Calculated properties

Within DFT (PBE), AuLi (space group R-3m, No. 166) is found to have a computed bandgap of 0.0 eV.
Within MACE-MPA-0 (machine-learned potential), the (11-20) surface of AlGa2P2As (space group P3m1, No. 156) (3.9-Å-thick slab) is found to have a surface energy σ of 0.6 J/m².
Within DFT (PBEsol), a neutral cadmium-on-selenium antisite (Cd_Se) in zinc-blende CdSe (32-atom simulation cell) (remark: doubtful: the moment doesn't fit the electron count, so bands are partly filled on this k-mesh) is found to have a total magnetic moment per cell of 1.249 μ_B and a maximum spin magnetic moment on a single atom of 0.090 μ_B.
Within PET-OMat-S (machine-learned potential), the (001) surface of rock-salt KCl (6.2-Å-thick slab) is found to have a surface energy σ of 0.1 J/m². As measured, the (001) surface of KCl (Fm-3m) has a surface energy of 0.11 J/m² ((001) face, extrapolated to 0 K, cleavage or contact angle).
Ba4F4BrClI2 (space group I4mm, No. 107) was studied in PW91, where its CBM effective mass equals 0.50 m_0.
BiSbSe3 (space group R3m, No. 160) was studied in PBE+D3(BJ), where its ΔE_f equals -0.3 eV/atom.
Within PBE+D3, the (11-20) surface of AlIn4PAs4 (space group R3m, No. 160) (8.6-Å-thick slab) is found to have a computed minimum direct band gap of 1.154 eV.
Within HSE06@PBE, SnGeSi2O8 (space group Pm, No. 6) is found to have a computed bandgap of 4.2 eV.
Within DFT (PBE), the (11-20) surface of Ga3PAsSb (space group P3m1) (8.2 Å film) is found to have a mean NN distance of 2.456 Å, a film thickness t from the outermost nuclear positions of 7.302 Å and a separation of the closest pair of atoms of 2.345 Å.
B2 YIn (space group Pm-3m) was studied in DFT-LDA, where its atomic volume equals 24 Å³/atom. Experiment gives it a volume of 27.65 Å³/atom (diffraction).
Within DFT (PBEsol), phosphorus incorporated on the nitrogen sublattice (P_N) (next to 3 Hf and 3 Zr) in Zr2HfCN2 (space group P3m1, No. 156) (1-in-8 replacement) is found to have an energy of substitution of 3.1 eV.
Pb3S2Se (space group Immm, No. 71) was studied in r2SCAN+rVV10, where its min. optical phonon freq. at Γ (imag. as negative) equals 26.48 cm-1.